Calculated properties

MgGeN2 in P3m1 (under +1.6% of biaxial strain in the (0001) plane (on the ordered crystal's own axes)) was studied in HSE06+D3(BJ), where its computed largest spacing between adjacent energy levels near the Fermi level equals 1.242 eV and its computed HOMO-LUMO gap equals 1.242 eV. Measurements on MgGeN2 (Pna21) find a band gap of 4.28 eV (film, optical transmittance).
Within r2SCAN+rVV10, monoclinic ordered Sn₀.₅Ge₀.₅S₀.₂₅Se₀.₇₅ in Pm is found to have a computed largest spacing between adjacent energy levels near the Fermi level of 0.712 eV and a computed HOMO-LUMO gap of 0.712 eV.
orthorhombic Li₂S in Immm (+3.6% biaxial strain in the (110) plane) was studied in DFT (PBEsol), where its computed largest spacing between adjacent energy levels near the Fermi level equals 3.256 eV and its computed HOMO-LUMO gap equals 3.256 eV.
Substitutional C on the N site (next to 4 Al and 2 Sc) in monoclinic ordered Sc₀.₅Al₀.₅N in C2/m (1/16 substitution) was studied in DFT (PBEsol), where its computed largest spacing between adjacent energy levels near the Fermi level equals 0.420 eV and its computed HOMO-LUMO gap equals 0.000 eV.
A neutral S antisite on the Pt site in orthorhombic Rb₂PtS₂ in Immm (simulation box of 35 atoms) was studied in HSE06@PBE, where its computed largest spacing between adjacent energy levels near the Fermi level equals 2.174 eV and its computed HOMO-LUMO gap equals 2.174 eV.
CuInPI in I212121 was studied in DFT (PBE), where its computed largest spacing between adjacent energy levels near the Fermi level equals 0.281 eV and its computed HOMO-LUMO gap equals 0.281 eV.
tetragonal Li₂ZnSnS₄ in I4̄ was studied in WC, where its computed largest spacing between adjacent energy levels near the Fermi level equals 2.083 eV and its computed HOMO-LUMO gap equals 2.083 eV. Experiment gives Li2ZnSnS4 (Pc) a band gap of 2.87 eV (powder, diffuse reflectance).
Substitutional Br on the O site (site 2 of 3) in tetragonal ordered PbZr₀.₅Ti₀.₅O₃ in I4mm (1/18 substitution) was studied in HSE06 hybrid DFT, where its computed largest spacing between adjacent energy levels near the Fermi level equals 2.619 eV, its computed HOMO-LUMO gap equals 0.000 eV and its highest spin magnetic moment among all atomic sites equals 0.647 μ_B.
Within PBE0@PBE, a neutral Se antisite on the S site in hexagonal ordered AlSe₀.₅S₀.₅ in P6̄m2 (simulation box of 32 atoms) is found to have a computed largest spacing between adjacent energy levels near the Fermi level of 2.512 eV and a computed HOMO-LUMO gap of 2.512 eV.
Within HSE06 hybrid DFT, substitutional As on the O site (site 3 of 3) in orthorhombic ordered Sn₀.₇₅Ge₀.₂₅O₂ in Immm (1/16 substitution) is found to have a computed largest spacing between adjacent energy levels near the Fermi level of 0.689 eV and a computed HOMO-LUMO gap of 0.000 eV.
Hf2ZrTiO8 in Pm was studied in HSE06 hybrid DFT, where its computed largest spacing between adjacent energy levels near the Fermi level equals 4.705 eV and its computed HOMO-LUMO gap equals 4.705 eV.
WMoS2Se2 in Pm was studied in optB88-vdW, where its computed largest spacing between adjacent energy levels near the Fermi level equals 0.828 eV and its computed HOMO-LUMO gap equals 0.828 eV. Measurements on WMoS2Se2 (alloy, P63/mmc) find an optical gap of 1.74 eV (nanostructure, UV-Vis absorbance).
Substitutional Mn on the Li site in orthorhombic LiGaO₂ in Pna2₁ (1/8 substitution) was studied in HSE06 hybrid DFT (remark: doubtful: the moment doesn't fit the electron count, so bands are partly filled on this k-mesh), where its computed largest spacing between adjacent energy levels near the Fermi level equals 3.189 eV, its computed HOMO-LUMO gap equals 0.000 eV, its net spin magnetisation per cell equals 5.738 μ_B and its highest spin magnetic moment among all atomic sites equals 4.538 μ_B. Experimentally, undoped LiGaO2 (Pna21) has a band gap of 5.6 eV (powder, optical band gap).
A neutral Se-site vacancy (site 2 of 7) in trigonal ordered WS₀.₂₅Se₁.₇₅ in P3m1 (simulation box of 36 atoms) was studied in HSE06@PBE, where its computed largest spacing between adjacent energy levels near the Fermi level equals 1.267 eV and its computed HOMO-LUMO gap equals 1.267 eV.
A neutral O-site vacancy (site 2 of 4) in tetragonal ordered LuSi₂Ta₀.₅Nb₀.₅O₈ in P4̄m2 (simulation box of 24 atoms) was studied in DFT (PBE), where its computed largest spacing between adjacent energy levels near the Fermi level equals 1.154 eV and its computed HOMO-LUMO gap equals 0.660 eV.
Within HSE06 hybrid DFT, Bi3SbSTe5 in P1 is found to have a computed largest spacing between adjacent energy levels near the Fermi level of 0.678 eV and a computed HOMO-LUMO gap of 0.678 eV.
Within LAK, a neutral Pt-site vacancy in half-Heusler TiPtGe (simulation box of 24 atoms) is found to have a computed largest spacing between adjacent energy levels near the Fermi level of 0.747 eV and a computed HOMO-LUMO gap of 0.747 eV.
Ni substituting for Li in KLiTe in P4/nmm (under +1.5% of biaxial strain in the (001) plane, 1 in 8) was studied in HSE06 hybrid DFT (remark: doubtful), where its computed largest spacing between adjacent energy levels near the Fermi level equals 2.459 eV.
A neutral Se-site vacancy (site 4 of 6) in triclinic ordered Cd₀.₅Hg₀.₅Se in P1 (simulation box of 24 atoms) was studied in DFT (PBE), where its computed largest spacing between adjacent energy levels near the Fermi level equals 0.580 eV and its computed HOMO-LUMO gap equals 0.580 eV.
Within HSE06@PBE, substitutional I on the Cl site (9-fold site) in orthorhombic ordered Ba₀.₅Sr₀.₅FCl in Imma (1/8 substitution) is found to have a computed largest spacing between adjacent energy levels near the Fermi level of 6.235 eV and a computed HOMO-LUMO gap of 6.235 eV.
Within DFT (PBEsol), a neutral Al-site vacancy in rhombohedral LaYAl₂O₆ in R32 (simulation box of 40 atoms) is found to have a computed largest spacing between adjacent energy levels near the Fermi level of 4.466 eV and a computed HOMO-LUMO gap of 0.000 eV.
Within r2SCAN meta-GGA, a neutral S antisite on the Se site (site 1 of 3) in trigonal Zn₆S₂Se₃Te in P3m1 (simulation box of 36 atoms) is found to have a computed largest spacing between adjacent energy levels near the Fermi level of 0.803 eV and a computed HOMO-LUMO gap of 0.803 eV.
Within r2SCAN meta-GGA, orthorhombic ordered Sn₀.₂₅Si₀.₇₅O₂ in Cmmm is found to have a computed largest spacing between adjacent energy levels near the Fermi level of 4.310 eV and a computed HOMO-LUMO gap of 4.310 eV.
Within r2SCAN+D3(BJ), a neutral S antisite on the Se site in a sheet of ordered GaSe₀.₅S₀.₅ (simulation box of 36 atoms) is found to have a computed largest spacing between adjacent energy levels near the Fermi level of 2.645 eV and a computed HOMO-LUMO gap of 2.645 eV.
Within HSE03, cubic ordered GaAs₀.₂₅P₀.₇₅ in P4̄3m is found to have a computed largest spacing between adjacent energy levels near the Fermi level of 1.748 eV and a computed HOMO-LUMO gap of 1.748 eV. Experiment gives GaAs0.25P0.75 (alloy, F-43m) a band gap of 2.12 eV (300 K, indirect, single-crystal epitaxial film, optical measurement).
calcite-type GaBO3 in R-3c was studied in HSE03, where its computed largest spacing between adjacent energy levels near the Fermi level equals 5.986 eV and its computed HOMO-LUMO gap equals 5.986 eV.
Substitutional Li on the Na site in monoclinic Na₂Zn₂S₃ in P2₁/c (1/8 substitution) was studied in PBE0@PBE, where its computed largest spacing between adjacent energy levels near the Fermi level equals 4.024 eV and its computed HOMO-LUMO gap equals 4.024 eV. Experiment gives undoped Na2Zn2S3 (C2/c) a band gap of 3.6 eV (powder, diffuse reflectance).
tetragonal CSi₅N₈ in I4̄ was studied in HSE06@PBE, where its computed largest spacing between adjacent energy levels near the Fermi level equals 3.659 eV and its computed HOMO-LUMO gap equals 3.659 eV.
Substitutional Ti on the Hf site in monoclinic Li₆Hf₂O₇ in C2/c (1/4 substitution) was studied in r2SCAN meta-GGA, where its computed largest spacing between adjacent energy levels near the Fermi level equals 3.544 eV and its computed HOMO-LUMO gap equals 3.544 eV.
Substitutional Nb on the W site in spinel Na₂WO₄ (1/4 substitution) was studied in DFT (PBE), where its computed largest spacing between adjacent energy levels near the Fermi level equals 4.764 eV and its computed HOMO-LUMO gap equals 0.000 eV.
Within PBE+SOC, monoclinic ordered Ga₀.₂₅Al₀.₇₅As in Pm is found to have a computed largest spacing between adjacent energy levels near the Fermi level of 1.136 eV and a computed HOMO-LUMO gap of 1.136 eV. Experimentally, Ga0.25Al0.75As (alloy, F-43m) has a band gap of 2.0 eV (300 K, indirect, Schottky barrier photoresponse).
Within r2SCAN meta-GGA, Ge3Si12P in P1 (far pair) is found to have a computed largest spacing between adjacent energy levels near the Fermi level of 0.415 eV and a computed HOMO-LUMO gap of 0.000 eV.